Calculated properties

* La2CCl (#166): r2SCAN meta-GGA Re(ε) at 633 nm 3.3, absorptive part ε_2 of the complex permittivity for 633 nm light 5.1
* PbRb (#142): r2SCAN meta-GGA cell volume per atom 44 Å3/atom; vs experiment: volume 42.93 Å³/atom (295 K, diffraction)
* GaZnZrSc (#216): r2SCAN meta-GGA unscreened free-electron (Drude) plasma energy 2.51 eV, lowest bulk plasmon energy 14.64 eV, −ε′/ε″ (633 nm) 0.09, solar absorptance α_s (opaque) 43 %, daylight transmittance of a 10 nm film 25 %, average interband ε₂ between 800 and 2500 nm 36
* HfMgNa2Se4 (#10): r²SCAN+SOC spin-orbit-induced spin splitting in the valence band 0.00 meV, valence-band spin-splitting constant 0.00 eV Å, CB spin splitting 0.00 meV, spin-splitting coefficient α_CB 0.00 eV Å